DFT results

compound & space group & system & lab value & functional & result \\
\hline
GaBaBO3F2 & No. 176 & Na incorporated on the Ba sublattice (NaBa), site fraction 1/6 & - & DD-r²SCANH & calculated widest gap near the Fermi level 7.215 eV; calculated gap between filled and empty levels 1.050 eV; net spin moment of the cell 1 μB; largest spin moment on one atom 0.487 μB \\
Ga5InP2As4 & No. 8 & - & - & mTASK & calculated widest gap near the Fermi level 1.585 eV; calculated gap between filled and empty levels 1.585 eV \\
AlBNP & Pmc21 & - & - & r²SCANh+SOC & calculated widest gap near the Fermi level 1.602 eV; calculated gap between filled and empty levels 1.602 eV \\
M'-YTaO4 & P2/c & Sc substituting for Ta, 1 in 4 & YTaO4 (P2/c): optical gap 5.1 eV (at an unstated temperature, from absorption and luminescence, on a powder) & PBEsol & calculated widest gap near the Fermi level 3.757 eV; calculated gap between filled and empty levels 0.079 eV \\